First-principles data

| crystal | space group | system | theory | remark | result | experimental value |
|---|---|---|---|---|---|---|
| monoclinic NbTe2 | - | - | r²SCAN | - | cell volume per atom 27.7 A^3/atom | volume = 26.20 Å³/atom (diffraction) |
| wurtzite CdS | P63mc | - | derived from HSE06, and from the study of doping limits (r2SCAN, against HSE06's band edges) | - | width of the Fermi-level window between the doping limits 3.15 eV | - |
| Zr2InN | P63/mmc | (10-10) surface | r²SCAN | on (10−10), next to Zr | activation barrier Ea for H2(ads) dissociation calculated with the r2SCAN functional 0.23 eV; E_ads(dissociated H2, adjacent fragments, r2SCAN) -1.33 eV; energy of the H2 dissociation transition state with the r2SCAN functional 0.00 eV | - |
| rhombohedral Y6WO12 | No. 148 | - | HSE06 with spin-orbit coupling where it matters, over all directions | - | me* 15.78 m_e | - |
| wolframite NiWO4 (1 2 0) | - | - | r2SCAN+U+rVV10 | - | surface energy per unit area 1.29 J m⁻² | - |
| Li2MgSiO4 | Pc | - | r²SCAN | - | bulk elastic modulus 91 GPa | - |
| cubic Ca2Sb2O7 | No. 227 | - | r2SCAN+rVV10 | - | shear modulus G 106 GPa; Young's modulus 262 GPa | - |
| calcite-type InBO3 | - | - | HSE06, of the electrons alone, at long wavelengths | - | birefringence Δn 0.098; refr. index 1.816 | refractive index = 1.8488 (in the basal plane, minimum-deviation prism) |
| orthorhombic HfAsTe | No. 71 | - | r2SCAN+rVV10 | - | energy cost of the most favourable interchange of two atoms of different species 0.99 eV | - |
| triclinic Ca2AlSnSi2O9F | No. 1 | - | r²SCAN | - | shear modulus G 69 GPa; Young's modulus 175 GPa | - |
| Mn3FeGe2 | Amm2 | - | r²SCAN | - | cell volume per atom 13.9 A^3/atom | - |
| rhombohedral Fe6CoGe (0001) | No. 166 | - | RPBE | - | RPBE adsorption energy of N -0.51 eV | - |
| orthorhombic NbGe | No. 71 | - | r²SCAN | - | magnetic moment per atom 0.00 μB/atom | - |
| orthorhombic Rh2Ge | No. 62 | - | r²SCAN | - | cell volume per atom 13.9 A^3/atom | volume = 13.73 Å³/atom (diffraction) |
| monoclinic ordered HgSe0.25S0.75 | No. 5 | - | HSE | - | calculated energy band gap 2.32 eV | - |
| triclinic Al2Te4O11 | No. 1 | - | r2SCAN+D4 | - | bulk elastic modulus 25 GPa | - |